When TaNb₂PO₁₀ [Pm, No. 6] is calculated with GGA-PBE, the volume per atom is 15.7 Å³ per atom. When Ga₂Al₄As₃Sb₃ [Cm, No. 8] (-0.75% biaxial strain parallel to (100)) is calculated with PET-OMAD-S (machine-learned potential), the volume per atom is 25.5 Å³ per atom. When Hf₂ZrSiO₈ [Cmmm, No. 65] is calculated with r²SCAN, the volume per atom is 11.3 Å³ per atom. When HfZrCrN₃ [Imm2, No. 44] is calculated with GGA-PBE (remark: doubtful), the volume per atom is 11.0 Å³ per atom. When Sn₂HfNbO₆ [P4/mmm, No. 123] is calculated with MACE-MPA-0 (machine-learned potential), the volume per atom is 14.0 Å³ per atom. In experiments on PbTiO3 (P4mm), the volume is 12.63 Å³/atom (diffraction). We ran GGA-PBE on cubic PbTiO₃ and found that its volume per atom is 12.5 Å³ per atom. In experiments on NiFe (P4/mmm), the volume is 11.49 Å³/atom (diffraction). When L10 NiFe is calculated with r²SCAN, the volume per atom is 11.2 Å³ per atom. When Ni2MnSb (Fm-3m) is measured, the volume is 13.50 Å³/atom (diffraction). We ran PET-OMat-S (machine-learned potential) on Heusler Ni₂MnSb and found that its volume per atom is 13.8 Å³ per atom. When ScGaZnO₄ [R3m, No. 160] is calculated with SevenNet-0 (machine-learned potential), the volume per atom is 11.7 Å³ per atom. We ran CHGNet 0.3.0 (machine-learned potential) on Al₅GaAs₄Sb₂ [P1, No. 1] and found that its volume per atom is 25.4 Å³ per atom. We ran PET-MAD-S 1.6 (machine-learned potential) on HfWO₅ [I4mm, No. 107] and found that its volume per atom is 19.1 Å³ per atom. When W₂S₃Se [P3m1, No. 156] (under an applied pressure of 3 GPa) is calculated with DFT-LDA, the volume per atom is 16.8 Å³ per atom. In the lab, SnS (Pnma) shows a volume of 24.31 Å³/atom (diffraction). We ran optB88-vdW on herzenbergite (SnS) and found that its volume per atom is 25.2 Å³ per atom. We ran DFT-LDA on In₂NAs [P3m1, No. 156] and found that its volume per atom is 20.7 Å³ per atom. In the lab, RhGe (Pnma) shows a volume of 15.01 Å³/atom (diffraction). When RhGe [Pm3̄m, No. 221] is calculated with PET-OMat-S (machine-learned potential), the volume per atom is 14.6 Å³ per atom. Measurements on GeS (Pnma) find a volume of 20.48 Å³/atom (diffraction). When alpha-GeS is calculated with rev-vdW-DF2, the volume per atom is 20.8 Å³ per atom. We ran MACE-MPA-0 (machine-learned potential) on KTi₂TaO₆ [P4mm, No. 99] (remark: not the ground state) and found that its volume per atom is 14.6 Å³ per atom. We ran DFT-LDA on Al₂SeS [P3m1, No. 156] (-0.8% biaxial strain parallel to (0001)) and found that its volume per atom is 22.0 Å³ per atom. When unstrained PbS (Fm-3m) is measured, the volume is 25.86 Å³/atom (120 K, diffraction). When galena (PbS) (-0.75% biaxial strain parallel to (001)) is calculated with optB86b-vdW, the volume per atom is 26.0 Å³ per atom. We ran GGA-PBE on NaFeN [P63mc] (+1% biaxial strain in the (10-10) plane) and found that its volume per atom is 13.1 Å³ per atom. We ran PET-MAD-S 1.6 (machine-learned potential) on InBP₂ [R3m, No. 160] and found that its volume per atom is 18.2 Å³ per atom. We ran GGA-PBEsol on LiAlNb2O6 [Pmm2] (at 8 GPa) and found that its volume per atom is 10.7 Å³ per atom. We ran PET-OMat-S (machine-learned potential) on CuAl7 [C2/m] and found that its volume per atom is 15.7 Å³ per atom. We ran PBE+D3(BJ) on B2NP [P-6m2] (at 4 GPa) and found that its volume per atom is 11.8 Å³ per atom.